First-principles data

## α-samarium metaborate
r2SCAN results
highest Γ-point phonon frequency without LO–TO splitting: 1445 cm-1
position of the strongest Raman peak between 120 and 400 cm⁻¹: 365 cm-1
scattering efficiency S of the strongest band at Raman shifts from 120 to 400 cm⁻¹: 19.8 10⁻⁹ per cm and steradian
integrated intensity of the strongest Raman peak between 120 and 400 cm⁻¹ relative to the whole spectrum: 14 %
total Raman efficiency S_tot in the 120–400 cm⁻¹ window without LO lines: 59.1 10⁻⁹ per cm and steradian

## antimony selenoiodide (SbSeI) (No. 62)
rev-vdW-DF2 results
highest Γ-point phonon frequency without LO–TO splitting: 203 cm-1
experiment: SbSeI (Pnma): highest zone-centre phonon = 206 cm⁻¹ (film, Raman scattering)

## CaFe3Ti4O12 (No. 204)
r2SCAN+U results
highest Γ-point phonon frequency without LO–TO splitting: 748 cm-1

## alpha-zinc metaphosphate (No. 15)
r2SCAN results
highest Γ-point phonon frequency without LO–TO splitting: 1263 cm-1
fraction of the full-spectrum IR intensity in the strongest line between 770 and 1250 cm⁻¹: 23 %
integrated molar absorption coefficient of the strongest IR line from 770 to 1250 cm⁻¹: 1510 km/mol per formula unit
integrated infrared intensity per unit volume over the 770–1250 cm⁻¹ region: 28.56 km/mol per Å³
frequency of the strongest IR mode between 770 and 1250 cm⁻¹: 890 cm-1

## LaSnSbO6 (No. 149)
r2SCAN results
highest Γ-point phonon frequency without LO–TO splitting: 671 cm-1
position of the strongest Raman peak between 120 and 400 cm⁻¹: 216 cm-1
scattering efficiency S of the strongest band at Raman shifts from 120 to 400 cm⁻¹: 42.2 10⁻⁹ per cm and steradian
integrated intensity of the strongest Raman peak between 120 and 400 cm⁻¹ relative to the whole spectrum: 13 %
total Raman efficiency S_tot in the 120–400 cm⁻¹ window without LO lines: 53.1 10⁻⁹ per cm and steradian

## LuMoO4 (I41/a), window: 120 400
r2SCAN results
highest Γ-point phonon frequency without LO–TO splitting: 811 cm-1

## Ti3GeO8 (No. 121)
r2SCAN results
highest Γ-point phonon frequency without LO–TO splitting: 808 cm-1
position of the strongest Raman peak between 120 and 400 cm⁻¹: 377 cm-1
scattering efficiency S of the strongest band at Raman shifts from 120 to 400 cm⁻¹: 677.5 10⁻⁹ per cm and steradian
integrated intensity of the strongest Raman peak between 120 and 400 cm⁻¹ relative to the whole spectrum: 29 %
total Raman efficiency S_tot in the 120–400 cm⁻¹ window without LO lines: 1452.7 10⁻⁹ per cm and steradian

## ScZrOs2 (No. 225)
r2SCAN results
highest Γ-point phonon frequency without LO–TO splitting: 274 cm-1
wavenumber of the softest optical phonon: 138 cm-1
phonon ω_rms: 180 cm-1